{"compound": "Hf3S5Se", "space_group": "P31m, trigonal", "method": "PET-OMAD-S+D3(BJ) (machine-learned potential)", "lowest optical phonon frequency at Γ (imaginary shown as negative) [cm-1]": 65.07}
{"compound": "2H-tungsten disulphide", "system": "two-dimensional crystal, 5 layers", "method": "PBE0@PBE", "computed E_g^dir [eV]": 2.975, "experiment": "bulk WS2 (P63/mmc): smallest direct gap 1.98 eV (300 K, A exciton transition energy, exciton binding not added)"}
{"compound": "Mg3S2Se", "space_group": "P3m1, trigonal", "system": "As_S center (site 2 of 2), 1 in 8", "method": "LAK", "remark": "doubtful", "M_tot per cell [Bohr magnetons]": 1}
{"compound": "NiAs-type CuSn", "space_group": "P63/mmc, hexagonal", "system": "(10-10) surface, 3.6 Å film", "method": "DFT-r2SCAN", "remark": "doubtful", "work function Φ [eV]": 4.4}
{"compound": "Au2Na2SeTe", "space_group": "Amm2, orthorhombic", "system": "(0 1 0) surface, 9.3 Å film", "method": "DFT-HSE06", "computed E_g^dir [eV]": 2.930}
{"compound": "C2Mo3N2Nb", "space_group": "P3m1, trigonal", "system": "O_N center (next to 3 Mo and 3 Nb), under +1.2% of biaxial strain in the (0001) plane, 1 in 8", "method": "DFT-r2SCAN", "electronic density of states near the Fermi level (within about 0.4 eV) [states/eV per atom]": 0.309}
{"compound": "CdHgPbSe6Zn3", "space_group": "Cm, monoclinic", "method": "PBE0", "remark": "doubtful: it includes the strain energy of another functional's geometry", "enthalpy of mixing ΔH_mix from the Cm end members PbCd2Zn3Se6 and PbHg2Zn3Se6 [meV/atom]": 1.870}
{"compound": "MoSi2-type Hf2Cu", "space_group": "I4/mmm", "system": "neutral Hf-on-Cu antisite, under -0.8% of biaxial strain in the (001) plane, 27-atom cell, Cu-rich", "method": "DFT (LDA)", "remark": "doubtful: it includes the strain energy of another functional's geometry", "E_form [eV]": 2.2}
{"compound": "INbSe8Ta", "space_group": "I422, tetragonal", "method": "DFT-PBE", "remark": "doubtful: it includes the strain energy of another functional's geometry", "formation enthalpy [eV atom⁻¹]": -0.6}
{"compound": "wurtzite gallium(III) phosphide", "system": "(10-10) surface, 10.0 Å film", "method": "DFT-PBE", "computed electronic band gap [eV]": 1.5, "experiment": "GaP (wurtzite, P63mc): band gap 2.13 eV (nanostructure, 4 K)"}
{"compound": "Ge3Si4Sn", "space_group": "P-43m, cubic", "method": "DFT-PBEsol", "remark": "doubtful: the gap is so narrow that the bands may be crossed or inverted", "computed electronic band gap [eV]": 0.1}
{"compound": "Ru4Ge3Si", "space_group": "R3", "system": "Ga substituting for Si, 1 in 4", "method": "DFT-r2SCAN", "a-axis length [Å]": 6.843, "c [Å]": 8.325, "average bond length at the dopant site (4 nearest neighbors) [Å]": 2.516, "relative change in volume per atom [%]": 0.402}